Calculated properties

- Cs2NaVO4 (P21/m), (010) surface, 9.2 Å film: vdW-DF-cx ionisation energy 4.79 eV
- triclinic Zr2Hf2S5Te3 (P1, No. 1), neutral tellurium vacancy (V_Te) (site 3 of 3), 24-atom supercell: r2SCAN+rVV10+SOC density of states within about 0.4 eV of the Fermi energy 0.274 states/eV per atom
- monoclinic As2O3 (P2_1, No. 4), isolated sheet, 1 monolayer: HSE12 electron affinity 1.64 eV
- monoclinic Rh3Ir7 (C2/m, No. 12), (0 1 0) surface plane, 3.8 Å slab: r2SCAN+SOC (remark: doubtful: it includes the strain energy of another functional's geometry) surface formation energy 2.94 J/m2
- orthorhombic CdSiSbAs (I2_12_12_1, No. 24): HSE12 (remark: doubtful: it includes the strain energy of another functional's geometry) alloy formation enthalpy from the I-42d parent compounds CdSiAs2 and CdSiSb2 27.76 meV per atom
- monoclinic Hf2YN3 (C2/m, No. 12): BEEF-vdW density of states within about 0.4 eV of the Fermi energy 0.252 states/eV per atom
- rhombohedral In2S3 (R-3c, No. 167), copper substituting for indium (Cu_In), site fraction 1/12: HSE06 hybrid DFT theoretical electronic gap between occupied and empty levels 0.873 eV, M_tot per cell 2 μ_B, largest on-site spin moment 0.580 μ_B
- orthorhombic TaRb3S2Se2 (Fmm2, No. 42), neutral xenon interstitial (Xe_i), 32-atom supercell: HSE06 hybrid DFT theoretical maximum bandgap in the neighbourhood of the Fermi energy 3.264 eV, theoretical electronic gap between occupied and empty levels 3.264 eV
- tetragonal InTi8 (I4/mmm, No. 139), (1 0 0) surface plane, 13.3 Å slab: DFT (PBEsol) density of states within about 0.2 eV of the Fermi energy 1.539 states/eV per atom
- orthorhombic In3NP2 (Imm2, No. 44): HSE06 hybrid DFT (remark: doubtful: it includes the strain energy of another functional's geometry) ΔHf -0.10 eV/atom
- TlFrCl3, film, in (110) orientation,, around 8 angstroms thick, outermost chlorine swapped out for fluorine: DFT (PBEsol) average nearest-neighbor distance ⟨dNN⟩ 2.602 Å, vertical distance between the top and bottom atoms 5.154 Å, nearest-neighbour separation between a substitutional atom and the host film 2.157 Å
- tetragonal VHf6CN6 (I4/mmm, No. 139), tungsten substituting for hafnium (W_Hf) (site 3 of 3), W doping level: 8.33%: DFT (PBEsol) density of states within about 0.4 eV of the Fermi energy 0.404 states/eV per atom
- trigonal Mn2GeI6 (P-31m, No. 162), neutral manganese-on-iodine antisite (Mn_I), 27-atom supercell: r2SCAN meta-GGA (remark: not the ground state) M_tot per cell 32 μ_B, largest on-site spin moment 4.611 μ_B
- tetragonal GaNi5Se8 (I-4m2, No. 119), neutral nickel self-interstitial (Ni_i), 28-atom supercell: DFT (PBEsol) density of states within about 0.4 eV of the Fermi energy 0.645 states/eV per atom
- orthorhombic NiSi (Pnma, No. 62): r2SCAN meta-GGA length of lattice vector a 5.130 Å, unit-cell parameter b 3.328 Å, cell parameter along the c axis 5.574 Å [experiment: a = 5.175, b = 3.332, c = 5.609 Å (diffraction, on the paper's own axes)]
- In3PAsSb (P-4m2), neutral P-on-As antisite, 24-atom cell, from the pure elements: HSE06 hybrid DFT (remark: doubtful: it includes the strain energy of another functional's geometry) formation enthalpy 0.13 eV